DFT results

1. TiCo2Sn (space group P4/mmm): HSE06 hybrid DFT (remark: doubtful) electronic DOS in a window of about ±0.2 eV centered on the Fermi energy 0.149 states/eV per atom, spin polarization around the Fermi energy 59.60 %, maximum atom-resolved spin moment 1.536 μB; vs lab value: TiCo2Sn (Fm-3m): ordered moment 1.03 μB (for Co, Moment per Co)
2. MoVS3Se (space group Pm, no. 6), in the HfVS3Se lattice: r²SCAN+rVV10 electronic DOS in a window of about ±0.2 eV centered on the Fermi energy 0.597 states/eV per atom
3. MnMo7 (space group P4/mmm, no. 123), (100)-plane biaxial strain: -0.8%: r2SCAN meta-GGA electronic DOS in a window of about ±0.2 eV centered on the Fermi energy 0.653 states/eV per atom, spin polarization around the Fermi energy 23.13 %, maximum atom-resolved spin moment 2.898 μB
4. ReIr3 (space group P63/mmc): PBEsol+SOC (remark: doubtful) electronic DOS in a window of about ±0.2 eV centered on the Fermi energy 0.829 states/eV per atom
5. BaPtSi3 (space group I4mm), -4.5% biaxial strain in the (001) plane, other dimensions held: rMS-RPBEl electronic DOS in a window of about ±0.2 eV centered on the Fermi energy 0.279 states/eV per atom, E_strain 64.69 meV atom⁻¹, ⟨σ_∥⟩ (tension positive) -12.95 GPa
6. FePt2Ag (space group P4/mmm, no. 123): PBEsol+SOC electronic DOS in a window of about ±0.2 eV centered on the Fermi energy 0.681 states/eV per atom, maximum atom-resolved spin moment 2.877 μB, maximum absolute m_orb over all atomic sites 0.056 μB
7. Cu4MnTe3Se (space group Cm): GGA-PBEsol electronic DOS in a window of about ±0.2 eV centered on the Fermi energy 0.362 states/eV per atom, spin polarization around the Fermi energy 57.77 %, maximum atom-resolved spin moment 3.290 μB
8. Nb4ZnC2As (space group P-6m2, no. 187), (0001)-plane biaxial strain: +1.5%: MS-B86bl electronic DOS in a window of about ±0.2 eV centered on the Fermi energy 0.346 states/eV per atom
9. Ag4Ge (space group P4/nbm, no. 125): HSEsol (remark: doubtful) electronic DOS in a window of about ±0.2 eV centered on the Fermi energy 0.265 states/eV per atom
10. ZnSiAs2 (space group I-42d, no. 122), in the SnSiAs2 lattice: DFT-LDA electronic DOS in a window of about ±0.2 eV centered on the Fermi energy 0.325 states/eV per atom
11. Ag7Cd (space group Fm-3m, no. 225): HSE06 hybrid DFT electronic DOS in a window of about ±0.2 eV centered on the Fermi energy 0.257 states/eV per atom, elastic constant C12 82.88 GPa
12. L12 HfIr3, pressure: 2 GPa: SCAN electronic DOS in a window of about ±0.2 eV centered on the Fermi energy 0.609 states/eV per atom, average Fermi velocity 5.411 10⁵ m/s
13. CaSr2RhO5 (space group Immm, no. 71): GGA-PBEsol electronic DOS in a window of about ±0.2 eV centered on the Fermi energy 0.307 states/eV per atom
14. Co3AlCu3 (space group Imm2): v2-sregTM electronic DOS in a window of about ±0.2 eV centered on the Fermi energy 0.744 states/eV per atom, spin polarization around the Fermi energy -53.97 %, maximum atom-resolved spin moment 1.696 μB
15. Bi5As4Te (space group Immm): r2SCAN meta-GGA electronic DOS in a window of about ±0.2 eV centered on the Fermi energy 0.358 states/eV per atom
16. Pt5Au (space group P4/mmm): HSE06 hybrid DFT electronic DOS in a window of about ±0.2 eV centered on the Fermi energy 1.059 states/eV per atom, Hill-averaged shear modulus G_H 40.43 GPa, Hill-averaged Young's modulus 114.9 GPa, elastic constant C11 340.8 GPa, elastic constant C12 185.6 GPa, elastic constant C13 215.7 GPa
17. B19 VPt, +2.4% strain applied along the [100] axis: TM (remark: doubtful: the average over energy may be far from the value at the Fermi level itself, and can even change the other way) electronic DOS in a window of about ±0.2 eV centered on the Fermi energy 1.012 states/eV per atom
18. hcp Ni, +3% strain along the [0001] axis, no transverse cell relaxation: PBEsol+SOC electronic DOS in a window of about ±0.2 eV centered on the Fermi energy 1.982 states/eV per atom, maximum atom-resolved spin moment 0.632 μB, maximum absolute m_orb over all atomic sites 0.049 μB; vs lab value: unstrained Ni (Fm-3m): ordered moment 0.62 μB (for Ni, neutron scattering)
19. Os5Ir (space group Amm2, no. 38): GGA-PBEsol (remark: doubtful) electronic DOS in a window of about ±0.2 eV centered on the Fermi energy 0.572 states/eV per atom
20. B1 ZnS, (001)-plane biaxial strain: -0.8%: DFT-LDA electronic DOS in a window of about ±0.2 eV centered on the Fermi energy 0.244 states/eV per atom, average Fermi velocity 3.944 10⁵ m/s, E_strain 1.212 meV atom⁻¹, ⟨σ_∥⟩ (tension positive) -1.434 GPa
21. TiNbGe2Si2 (space group C2, no. 5), -2.4% strain applied along the [010] axis: SCAN electronic DOS in a window of about ±0.2 eV centered on the Fermi energy 0.266 states/eV per atom
22. Cu4Ag3Sn3 (space group P3m1, no. 156), in the Cu4In3Sn3 lattice: GGA-PBEsol (remark: doubtful) electronic DOS in a window of about ±0.2 eV centered on the Fermi energy 0.376 states/eV per atom
23. Sc5Sb (space group Cmmm), at 2 GPa: GGA-PBEsol electronic DOS in a window of about ±0.2 eV centered on the Fermi energy 1.486 states/eV per atom
24. Ti3Co5 (space group P4/mmm, no. 123): vdW-DF-cx electronic DOS in a window of about ±0.2 eV centered on the Fermi energy 1.307 states/eV per atom, spin polarization around the Fermi energy -47.99 %, maximum atom-resolved spin moment 1.299 μB